Calculated properties

When Hf2 N6 Sc1 Zr3 (space group C2/m, no. 12) is calculated with vdW-DF-cx (remark: doubtful: it includes the strain energy of another functional's geometry), the formation energy is -2.3 eV per atom.
We ran HSE12s on Ag3 Al3 Cu2(11-20) (space group R3m, no. 160) (7.1 Å slab) and found that its work function is 4.0 eV.
We ran M08-SO on the point defect Fe_Cd in cadmium carbodiimide (space group R-3m, no. 166) (substituted fraction x = 1/13) (remark: doubtful) and found that its computed widest gap near the Fermi level is 5.900 eV.
We ran DFT-PBEsol on a sheet of F2 O1 Re1 and found that its work function is 6.9 eV.
We ran DFT-HSE06 on SrMg2Ag4 (space group I4/mmm) and found that its computed band gap is 0.0 eV.
We ran r2SCAN+SOC on B2 Nb4 S1 Sn1(11-20) (space group P-6m2, no. 187) (4.9 Å slab) and found that its work function is 4.1 eV.
We ran BEEF-vdW on a neutral Nb-on-Fe antisite in NbFe2 (space group Fd-3m) (24-atom cell, Fe-rich) (remark: doubtful: it includes the strain energy of another functional's geometry) and found that its formation energy is 0.8 eV.
We ran DFT-r2SCAN on C2 Ga1 Ge1 Hf4(11-20) (space group P-6m2, no. 187) (4.9 Å slab) and found that its mean distance to the nearest neighbour is 2.282 Å, its distance between the film's outermost nuclei is 3.258 Å and its shortest distance between two atoms is 2.121 Å.
When Hf1 Se3 Te3 Zr2 (space group Cm, no. 8) is calculated with DFT (LDA) (remark: doubtful: it includes the strain energy of another functional's geometry), the formation energy is -1.1 eV per atom.
We ran mBEEF on akimotoite (MgSiO3) (space group R-3) and found that its computed widest gap near the Fermi level is 7.244 eV and its computed gap between filled and empty levels is 7.244 eV. As measured, MgSiO3 (enstatite, Pbca) has a band gap of 8.8 eV (300 K, normal-incidence specular reflectance).
We ran DFT-HSE06 on the neutral point defect Ga_Nb in ordered NbGa1.5Al1.5 (space group P-4m2, no. 115) (32-atom host supercell) and found that its computed gap between filled and empty levels is 0.027 eV.
We ran DFT (LDA) on the point defect Fe_Sn in Cu3 Sn1 (space group P63/mmc, no. 194) (substituted fraction x = 1/6) and found that its density of states within about 0.4 eV of the Fermi level is 0.374 states/eV per atom, its spin polarisation near the Fermi level is -28.63 %, its net spin moment of the cell is 2.96 μB and its largest spin moment on one atom is 2.663 μB.
When KLi2As (space group Pmmn) is calculated with DFT-PBEsol, the lattice constant a is 4.453 Å, the lattice constant b is 6.572 Å, the lattice constant c is 6.292 Å, the density is 2.307 g/cm³, the mean distance to the nearest neighbour is 2.803 Å and the mean distance from As to its 6 nearest neighbours is 2.615 Å. In experiments on it, a = 4.458, b = 6.715, c = 6.27 Å (on the paper's own axes).
We ran DFT-HSE06 on the point defect Hf_Nb (site 1 of 3) in C6 Nb3 Si2 W1 (space group P3m1, no. 156) (substituted fraction x = 1/9) (remark: doubtful: the average over energy may be far from the value at the Fermi level itself, and can even change the other way) and found that its density of states within about 0.4 eV of the Fermi level is 0.311 states/eV per atom.
When Ba1 Hf1 P2(11-20) (space group R-3m, no. 166) (9.7 Å slab) is calculated with DFT-PBEsol, the density of states within about 0.2 eV of the Fermi level is 0.290 states/eV per atom.
When Ag3 Pt1 (space group Pm-3m, no. 221) is calculated with DFT-HSE06 (remark: doubtful), the density of states within about 0.4 eV of the Fermi level is 0.214 states/eV per atom.